Calculated properties

compound  symmetry  system  theory  remark  result  measured
Ga4Sb3N  P-43m, #215  -  DFT (r2SCAN)  -  energy of the cheapest swap of two unlike atoms 0.74 eV  -
Ca5Ti2N6  C2/c  -  hybrid DFT (HSE06)  -  theoretical band gap 2.79 eV  -
TaVW  I4mm  -  DFT (r2SCAN)  -  theoretical band gap 0.00 eV  -
SnScTe3 (0 0 1) surface  P2_1/m, #11  -  r²SCAN+rVV10  -  surface energy 0.15 J/m2  -
Cu2Rh3Sb (11-20) surface  P-62m, #189  -  r²SCAN+rVV10  -  surface energy 1.95 J/m2  -
YZr3N4  C2/m  -  DFT (r2SCAN)  -  shear modulus 159 GPa; Young's modulus 389 GPa  -
TiScSb  P4/nmm, #129  -  DFT (r2SCAN)  -  bulk modulus 95 GPa  -
GaZnNi  P4_2/mmc, #131  -  r²SCAN+rVV10  -  volume 14.6 Å³/atom  -
Cd4TeS3 (1 0 3) surface  I-42m, #121  -  r²SCAN+rVV10  -  surface energy 0.65 J/m2  -
LaSi  Cmcm  -  DFT-PBEsol  -  volume 24.6 Å³/atom  LaSi (Pnma): volume 25.16 Å³/atom (diffraction)
LaPrS3  Pnma  -  DFT (r2SCAN)  4f moments left out  magnetic moment 0.00 μB/atom  -
NbTa2In2Se6  R32, #155  -  r²SCAN+rVV10  -  volume 23.4 Å³/atom  -
Zr4SiN2  Cmcm, #63  interstitial oxygen atom (O_i)  DFT (r2SCAN)  -  binding energy of one added O atom 3.87 eV; volume that one added O atom takes up 7.3 Å³; change of the cell's net moment with one O atom added 0.00 μB  -
ZrCa4N4  P-1, #2  arsenic at the calcium position (AsCa)  the study of a defect in HSE06 (with r²SCAN's lattice and size correction)  -  defect's donor level by HSE06, below the conduction-band bottom 0.73 eV; defect's acceptor level by HSE06, above the valence-band top 1.93 eV; defect's deepest level by HSE06, from the nearer band edge 0.84 eV  -
SnZn24Ca7O32  P1, #1  -  B3LYP  -  formation energy -1.91 eV/atom  -
Ni5SnO10B2  Pnma, #62  -  r²SCAN+U  -  magnetic moment 0.00 μB/atom  -
Zr6ZnN4  Cmcm, #63  -  revTPSS  -  formation energy -1.46 eV/atom  -
Zn31PbO16Se16 (3 0 -1) surface  C2, #5  -  DFT (r2SCAN)  -  surface energy 0.55 J/m2  -
trirutile-type nickel tantalate  -  neutral oxygen vacancy defect (VO), O-rich conditions  r²SCAN+U  -  formation energy 6.43 eV  -
MgFeSn4  I4/mcm  -  DFT (r2SCAN)  -  volume 22.1 Å³/atom  -
Ga4Rh4Sr3  I-43m, #217  -  RPBE  +0.31 eV on another face  adsorption energy of N by RPBE 0.55 eV  -
As2TeS6 (0 1 0) surface  C2/m, #12  -  r²SCAN+D4  -  surface energy 0.22 J/m2  -
barite-type barium selenate (2 1 0) surface  -  -  DFT (r2SCAN)  -  semilocal electron affinity 3.22 eV; semilocal ionisation energy 8.09 eV  -
WLu2O6 (0 1 3) surface  P2/c, #13  -  HSE06, as a correction to r²SCAN+rVV10  -  ionisation energy by HSE06 7.98 eV; electron affinity by HSE06 3.23 eV  -
Sc3N2  C2/m, #12  -  DFT (r2SCAN)  -  magnetic moment 0.00 μB/atom  -
VCr2B4  Immm  -  DFT (r2SCAN)  -  shear modulus 222 GPa; Young's modulus 501 GPa  -
Cs5P2I2 (4 0 1) surface  Cmce, #64  -  r²SCAN+rVV10  perhaps lowered by a distortion  surface energy 0.26 J/m2  -
cubic PZO  -  -  r²SCANh  -  magnetic moment 0.00 μB/atom  -
MnLaCsSe3  Cmcm, #63  -  DFT (r2SCAN)  -  formation energy -1.73 eV/atom  -
potassium metaarsenate (KAsO3)  P2_12_12_1, #19  -  DFT (r2SCAN)  -  density 3.06 g/cm³; energy above competing phases 10 meV/atom; cohesive energy 4.11 eV/atom  -
Cs2AgVS4  Fddd  -  r²SCAN+rVV10  -  theoretical band gap 1.61 eV  -
Y3InO6  Ia-3  neutral O vacancy  DFT (r2SCAN)  -  change of the net moment by a vacancy 0.00 μB  -